{"compound": "BaIr2Sn2(100) surface", "space_group": "I4/mmm", "system": "d_slab = 8.9 Å", "method": "r²SCAN", "WF [eV]": 3.74}
{"compound": "Ba8Sb5Te", "space_group": "I-4", "method": "MS-B86bl", "electronic density of states near the Fermi level (within about 0.4 eV) [states/eV per atom]": 0.745}
{"compound": "KIrSe2(11-20) surface", "space_group": "R-3m", "system": "d_slab = 9.7 Å", "method": "N12-SX", "remark": "doubtful: it includes the strain energy of another functional's geometry", "surface energy [J/m²]": 0.86}
{"compound": "Y3GeTe2(010) surface", "space_group": "C2/m", "system": "d_slab = 6.3 Å", "method": "HSE", "theoretical band gap Eg [eV]": 0.00}
{"compound": "ZrCuSiP(100) surface", "space_group": "P4/nmm", "system": "d_slab = 5.3 Å", "method": "r²SCAN", "electronic density of states near the Fermi level (within about 0.2 eV) [states/eV per atom]": 0.807}
{"compound": "TaV4Mo5(101) surface", "space_group": "P4/mmm", "system": "d_slab = 9.0 Å", "method": "HSE", "theoretical band gap Eg [eV]": 0.00}
{"compound": "CoNi3Cu2Al6", "space_group": "Amm2", "system": "neutral Cu-on-Ni antisite (Cu_Ni) (site 1 of 3), 24-atom simulation cell", "method": "TM", "electronic density of states near the Fermi level (within about 0.4 eV) [states/eV per atom]": 0.351, "spin polarization near EF [%]": -3.50}
{"compound": "Nb2Au3", "space_group": "I4/mmm", "method": "r²SCAN", "theoretical band gap Eg [eV]": 0.00}
{"compound": "RbCaSb(100) surface", "space_group": "P4/nmm", "system": "d_slab = 16.0 Å", "method": "r²SCAN", "theoretical direct gap Eg,dir [eV]": 1.639}
{"compound": "Zr3Ti3Ir2", "space_group": "R32", "method": "vdW-DF3-opt2", "remark": "doubtful: it includes the strain energy of another functional's geometry", "excess enthalpy over a mechanical mixture of Pm-3n Ti3Ir and Pm-3n Zr3Ir [meV per atom]": 35.05}
{"compound": "In2GaAs2Sb", "space_group": "Pmm2", "system": "Sn-on-Ga substitution (Sn_Ga) (next to 4 As), sublattice concentration 1/4", "method": "r²SCAN", "substitution energy E_sub [eV]": 0.96}
{"compound": "Ca2SnO4", "space_group": "Pbam", "system": "Ge-on-Sn substitution (Ge_Sn), sublattice concentration 1/8", "lab value": "undoped Ca2SnO4 (Pbam): band gap 5.05 eV", "method": "HSE", "theoretical max. energy gap near EF [eV]": 4.514, "theoretical energy gap between occupied and unoccupied states [eV]": 4.514}
{"compound": "defect stannite ZnGa2Se4", "space_group": "I-42m", "system": "neutral Ga vacancy (V_Ga), 35-atom simulation cell", "lab value": "undoped ZnGa2Se4 (defective stannite, I-42m): band gap 2.32 eV (single crystal, 298 K, optical absorption)", "method": "PBE0-1/3", "remark": "doubtful", "theoretical max. energy gap near EF [eV]": 1.268}
{"compound": "Ca3Al2O6", "space_group": "I4/mmm", "system": "P-on-O substitution (P_O) (next to 1 Al), sublattice concentration 1/30", "method": "HSE", "remark": "doubtful: it includes the strain energy of another functional's geometry", "substitution energy E_sub [eV]": 7.60}
{"compound": "Ag6Te2Se6BrCl", "space_group": "R3m", "method": "r²SCAN", "average volume per atom [Å^3/atom]": 28.3}
{"compound": "O1-NiO2", "space_group": "P-3m1", "system": "Te-on-Ni substitution (Te_Ni), sublattice concentration 1/9", "method": "PBEsol+DMFT", "long-time d-shell moment in the paramagnet (maximum over sites) [Bohr magnetons]": 0.299, "maximum instantaneous local moment of a d shell [Bohr magnetons]": 1.240}
{"compound": "Nb5S2(110) surface", "space_group": "I4/mmm", "system": "d_slab = 11.8 Å", "method": "HSE", "WF [eV]": 4.11}
{"compound": "HfTiSe4", "space_group": "P2/m", "method": "DFT-LDA", "average volume per atom [Å^3/atom]": 21.4}
{"compound": "chalcopyrite CuInS2", "space_group": "I-42d", "system": "Te-on-Cu substitution (Te_Cu), sublattice concentration 1/8", "lab value": "undoped CuInS2 (I-42d): band gap 1.5 eV (optical absorption and thermoreflectance)", "method": "r²SCAN", "remark": "doubtful: a missing or small moment may come from starting with too little spin, or none", "theoretical max. energy gap near EF [eV]": 0.385, "theoretical energy gap between occupied and unoccupied states [eV]": 0.000}
{"compound": "rutile VO2(110) surface", "system": "d_slab = 6.4 Å", "method": "PBEsol+SOC", "electronic density of states near the Fermi level (within about 0.2 eV) [states/eV per atom]": 0.387, "maximum local spin moment [Bohr magnetons]": 1.079, "maximum on-site orbital magnetic moment (absolute value) [Bohr magnetons]": 0.021}
{"compound": "Ag2InSnTe4", "space_group": "I-42m", "system": "Ti-on-Sn substitution (Ti_Sn), sublattice concentration 1/4", "method": "MACE-MPA-0 (machine-learned potential)", "substitution energy E_sub [eV]": -0.90}
{"compound": "CdNiC2O6", "space_group": "R-3", "system": "Co-on-Ni substitution (Co_Ni), sublattice concentration 1/7", "method": "r²SCAN", "cell spin magnetic moment [Bohr magnetons]": 15, "maximum local spin moment [Bohr magnetons]": 2.663}
{"compound": "La3CoBi(100) surface", "space_group": "I4/mcm", "system": "d_slab = 11.2 Å", "method": "GGA-PBEsol", "surface energy [J/m²]": 0.87}
{"compound": "Ta4IrCo", "space_group": "P4/mcc", "system": "(101) surface, 9.8 Å film", "method": "r²SCAN", "surface energy [J/m²]": 2.81}